Computed values

DFT-LDA run on C2 Ge1 Ta1 [P63mc] finished: lattice parameter along the a axis = 3.251 Å, length of lattice vector c = 11.22 Å, volumetric mass density = 8.978 g/cm3, mean nearest-neighbor separation = 2.007 Å
DFT (PBEsol) run on Mo1 Ni1 Si1 [P-62m], P = 3 GPa finished: lattice parameter along the a axis = 7.041 Å, length of lattice vector c = 2.653 Å, volumetric mass density = 7.990 g/cm3, mean nearest-neighbor separation = 2.516 Å, average nearest-neighbor distance at the 13-coordinate Ni site = 2.663 Å
PBE+U run on LiEu4Sb2 [I-42d] finished: lattice parameter along the a axis = 9.894 Å, length of lattice vector c = 10.14 Å
DFT (PBEsol) run on ordered Sn0.25Si0.75 [P-4m2] finished: lattice parameter along the a axis = 4.026 Å, length of lattice vector c = 5.731 Å, volumetric mass density = 3.627 g/cm3, mean nearest-neighbor separation = 2.432 Å
DFT (PBEsol) run on ordered CuGa0.5Al0.5Te2 [I-4], (001) in-plane biaxial strain of +0.5% finished: lattice parameter along the a axis = 6.025 Å, length of lattice vector c = 11.89 Å, volumetric mass density = 5.650 g/cm3, mean nearest-neighbor separation = 2.574 Å, d_min(Te–first shell) = 2.550 Å, maximum first-shell bond length around tellurium = 2.647 Å
DFT (PBE) run on Hf2CSi [R-3m], +2% biaxial strain in the (0001) plane finished: lattice parameter along the a axis = 3.362 Å, length of lattice vector c = 19.54 Å, volumetric mass density = 10.34 g/cm3, mean nearest-neighbor separation = 2.429 Å, d_min(Si–first shell) = 2.794 Å, maximum first-shell bond length around silicon = 2.794 Å
DFT (PBEsol) run on ordered Cd0.375Hg0.375Zn0.25Se [Cmm2], (001) in-plane biaxial strain of +2.4% finished: lattice parameter along the a axis = 8.669 Å, b = 8.670 Å, length of lattice vector c = 11.55 Å, volumetric mass density = 6.508 g/cm3, mean nearest-neighbor separation = 2.539 Å, d_min(Zn–first shell) = 2.470 Å
rev-vdW-DF2 run on Mo1 Se4 Zr1 [P-6m2], (0001) in-plane biaxial strain of -1% finished: lattice parameter along the a axis = 3.455 Å, length of lattice vector c = 13.00 Å, volumetric mass density = 6.218 g/cm3, mean nearest-neighbor separation = 2.617 Å, d_min(Se–first shell) = 2.573 Å, maximum first-shell bond length around selenium = 2.660 Å
DFT (PBEsol) run on Cu3 S2 Se1 [P3m1], P = 3 GPa finished: lattice parameter along the a axis = 3.643 Å, length of lattice vector c = 8.992 Å, volumetric mass density = 5.363 g/cm3, mean nearest-neighbor separation = 2.208 Å, average nearest-neighbor distance at the 4-coordinate Cu site = 2.240 Å
DFT (PBEsol) run on KNbO3 [Pm-3m], +1.2% uniaxial strain along [111] finished: lattice parameter along the a axis = 3.993 Å, volumetric mass density = 4.695 g/cm3, mean nearest-neighbor separation = 2.159 Å, d_min(Nb–first shell) = 1.997 Å, maximum first-shell bond length around niobium = 1.997 Å, mean lateral strain ε_lat = -0.337 % [measured: unstrained KNbO3 (cubic perovskite, Pm-3m): density = 4.634 g/cm³ (calculated from crystal structure); unstrained KNbO3 (perovskite, Pm-3m): a = 4.01 Å]
PBE+U run on ordered CoTa0.5Nb0.5O4 [C2/m] finished: lattice parameter along the a axis = 9.434 Å, b = 8.611 Å, length of lattice vector c = 7.688 Å, angle between the a and c axes of the conventional cell = 113.5 deg
DFT (PBE) run on CuAu-ordered Ga2AsSb [P-4m2], -0.5% uniaxial strain along [001] finished: lattice parameter along the a axis = 4.242 Å, length of lattice vector c = 5.957 Å, volumetric mass density = 5.206 g/cm3, mean nearest-neighbor separation = 2.564 Å, d_min(Sb–first shell) = 2.651 Å, maximum first-shell bond length around antimony = 2.651 Å
DFT (PBEsol) run on corundum-type In2O3 [R-3c] finished: lattice parameter along the a axis = 5.518 Å, length of lattice vector c = 14.55 Å, volumetric mass density = 7.210 g/cm3, mean nearest-neighbor separation = 2.133 Å, d_min(In–first shell) = 2.133 Å, maximum first-shell bond length around indium = 2.260 Å [measured: a = 5.487, c = 14.51 Å (α, corundum), density = 7.31 g/cm³ (rhombohedral, calculated from the unit cell)]
PBE+U run on Ba1 O11 Ta2 V2 [R-3m] finished: lattice parameter along the a axis = 5.626 Å, length of lattice vector c = 28.51 Å
DFT (PBE) run on MnFeCo2Ni4 [Pmm2], -0.5% biaxial strain in the (010) plane finished: lattice parameter along the a axis = 3.535 Å, b = 3.586 Å, length of lattice vector c = 7.067 Å, volumetric mass density = 8.590 g/cm3, mean nearest-neighbor separation = 2.482 Å, d_min(Fe–first shell) = 2.471 Å
DFT (PBEsol) run on Mn2AsCl [P3m1] (remark: not the ground state) finished: lattice parameter along the a axis = 4.066 Å, length of lattice vector c = 6.497 Å, volumetric mass density = 3.932 g/cm3, mean nearest-neighbor separation = 2.446 Å
DFT (PBE) run on ordered BaHg0.5Zn0.5O2 [P4/mmm], (001) in-plane biaxial strain of +1% finished: lattice parameter along the a axis = 4.089 Å, length of lattice vector c = 9.377 Å, volumetric mass density = 6.403 g/cm3, mean nearest-neighbor separation = 2.204 Å, d_min(Hg–first shell) = 2.012 Å, maximum first-shell bond length around mercury = 2.012 Å
DFT (PBE) run on Ni3 Pd2 [Immm], ferromagnetically ordered finished: lattice parameter along the a axis = 2.671 Å, b = 3.550 Å, length of lattice vector c = 13.54 Å, volumetric mass density = 10.06 g/cm3, mean nearest-neighbor separation = 2.501 Å
DFT (PBE) run on Mg3CoZn9Si5 [P-62m] finished: lattice parameter along the a axis = 7.273 Å, length of lattice vector c = 6.181 Å
DFT (PBE) run on m-hafnium(IV) oxide, (001) in-plane biaxial strain of -1% finished: lattice parameter along the a axis = 5.112 Å, b = 5.156 Å, length of lattice vector c = 5.390 Å, volumetric mass density = 9.970 g/cm3, mean nearest-neighbor separation = 2.074 Å, d_min(O–first shell) = 2.038 Å [measured: HfO2 (P21/c): a = 5.116, b = 5.172, c = 5.295 Å (on the paper's own axes); unstrained HfO2 (monoclinic, baddeleyite type, P21/c): density = 10.108 g/cm³ (298 K, X-ray density)]
DFT (PBEsol) run on yttrium monoaluminate [Imma] finished: lattice parameter along the a axis = 5.193 Å, b = 7.409 Å, length of lattice vector c = 5.238 Å, volumetric mass density = 5.402 g/cm3, mean nearest-neighbor separation = 1.955 Å [measured: YAlO3 (orthorhombic, Pnma): density = 5.35 g/cm³ (single crystal, undoped)]
r2SCAN meta-GGA run on ordered InP0.5Sb0.5 [P4/mmm] finished: lattice parameter along the a axis = 4.127 Å, length of lattice vector c = 5.814 Å, volumetric mass density = 6.413 g/cm3, mean nearest-neighbor separation = 2.907 Å
DFT (PBE) run on Mo1 N6 Nb5 [Amm2], under uniaxial strain of +2% in the [010] direction finished: lattice parameter along the a axis = 5.540 Å, b = 3.028 Å, length of lattice vector c = 15.33 Å, volumetric mass density = 8.322 g/cm3, mean nearest-neighbor separation = 2.190 Å, d_min(Nb–first shell) = 2.183 Å
DFT (PBEsol) run on IrCoAl2 [P4/mmm], +1.2% uniaxial strain along [001] finished: lattice parameter along the a axis = 2.911 Å, length of lattice vector c = 5.866 Å, volumetric mass density = 10.20 g/cm3, mean nearest-neighbor separation = 2.502 Å, d_min(Co–first shell) = 2.476 Å, maximum first-shell bond length around cobalt = 2.476 Å